GFN1-xTB (tight binding) run on InGaAlP3 (space group Imm2) finished: volume = 23.1 Å³ per atom
DFT (PBEsol) run on Ti2RuAl (space group P4/mmm) finished: volume = 14.8 Å³ per atom
DFT (r2SCAN) run on L12 LaSn3 (space group Pm-3m), +1.5% uniaxial strain along [001] finished: volume = 27.7 Å³ per atom [experiment: unstrained LaSn3 (Pm-3m): volume = 27.34 Å³/atom (diffraction)]
DFT (PBE) run on SnSe (space group P63/mmc) finished: volume = 28.3 Å³ per atom [experiment: SnSe (Fm-3m): volume = 27.27 Å³/atom (diffraction)]
MACE-MPA-0 (machine-learned potential) run on NaLaTi2O6 (space group I-42m, No. 121) finished: volume = 11.8 Å³ per atom
DFT (PBEsol) run on ordered HgS0.25Se0.75 (space group P3m1, No. 156), +1.2% (0001) biaxial strain finished: volume = 28.5 Å³ per atom
EAM (force field) run on CoPtNi (space group P3m1, No. 156) finished: volume = 12.2 Å³ per atom
PET-OMat-S (machine-learned potential) run on NaLiI6O16 (space group P-4) finished: volume = 16.3 Å³ per atom
MACE-MPA-0 (machine-learned potential) run on CdZnS2 (space group R3m) finished: volume = 23.1 Å³ per atom
optB88-vdW run on Mg5ZnO6 (space group Cmmm, No. 65), under 5 GPa finished: volume = 9.5 Å³ per atom
DFT (r2SCAN) run on ordered Zr0.5Hf0.5N (space group P4/mmm, No. 123) finished: volume = 11.8 Å³ per atom
PET-OMat-S (machine-learned potential) run on YMnGa (space group P4/nmm, No. 129) finished: volume = 19.8 Å³ per atom
DFT (PBEsol) run on B5AlN6 (space group R3, No. 146) finished: volume = 6.6 Å³ per atom
DFT (r2SCAN) run on BiBa2NbO6 (space group P4/mmm, No. 123) finished: volume = 15.8 Å³ per atom
DFT (r2SCAN) run on double perovskite Ba2ZnReO6 finished: volume = 13.4 Å³ per atom
DFT (PBEsol) run on NaVO2 (space group C2/m, No. 12) finished: volume = 10.0 Å³ per atom
SevenNet-l3i5 (machine-learned potential) run on Cu2Te (space group Imm2, No. 44) finished: volume = 21.6 Å³ per atom
DFT (PBE) run on Ni8GeSi7 (space group Pm), +1.5% uniaxial strain along [100] finished: volume = 12.5 Å³ per atom
optB86b-vdW run on Fe2PtPd (space group P4/mmm) finished: volume = 13.6 Å³ per atom
PET-OMat-S (machine-learned potential) run on Mn (space group Im-3m, No. 229) (remark: not the ground state) finished: volume = 11.3 Å³ per atom [experiment: Mn (I-43m): volume = 12.21 Å³/atom (298 K, diffraction)]
EAM (force field) run on ordered W0.5Mo0.5Al5 (space group P312, No. 149) finished: volume = 17.0 Å³ per atom
rigid-ion Morse (force field) run on ilmenite-type ZnTiO3 (space group R-3, No. 148), uniaxial [11-20] strain of +2.4% finished: volume = 10.5 Å³ per atom
PET-OMAD-S (machine-learned potential) run on SnScSbS4 (space group I-4m2, No. 119) finished: volume = 22.9 Å³ per atom
DFT (r2SCAN) run on Zn3As2 (space group Ia-3, No. 206) finished: volume = 20.3 Å³ per atom [experiment: Zn3As2 (Pn-3m): volume = 19.61 Å³/atom (diffraction)]